First-principles data

Calculations on KOH [P2$_1$/c] with HSE06 yield a computed smallest valence-to-conduction band separation at the same k-point of 5.62 eV.
Calculations on Gd3GaO6 [Cmc21] with HSE06 (remark: without scattering by spins) yield a BTE-calculated a-axis lattice thermal conductivity κ$_L$ at T = 300 K at the HSE06 level of 4.04 W/mK, a b-axis lattice thermal conductivity at 300 K (HSE06, phonon BTE) of 3.16 W/mK, a phonon thermal conductivity along c at 300 K from Boltzmann transport calculations with the HSE06 hybrid functional of 5.23 W/mK, a mean lattice contribution to the thermal conductivity at 300 K with all elements monoisotopic (Boltzmann equation, HSE06) of 4.16 W/mK and a highest principal lattice thermal conductivity at 300 K from the Peierls–Boltzmann equation with the HSE06 hybrid functional of 5.23 W/mK. When it is measured, the thermal conductivity is 3.2 W/(m K) (polycrystal, 98% dense, 295 K, laser flash).